Computed values

When Au2AlBSe4 in I-4 is calculated with SevenNet-l3i5 (machine-learned potential), the cell volume per atom is 22 Å³ per atom.
We ran rigid-ion Morse (force field) on Zn2SnSiO6 in R3 and found that its cell volume per atom is 10 Å³ per atom.
We ran DFT-PBEsol on Ba4Sn3O10 in I4/mmm and found that its cell volume per atom is 15 Å³ per atom.
We ran DFT-PBEsol on WC-type niobium(III) nitride in P-6m2 and found that its cell volume per atom is 11 Å³ per atom. Experiment gives it a volume of 10.44 Å³/atom (diffraction).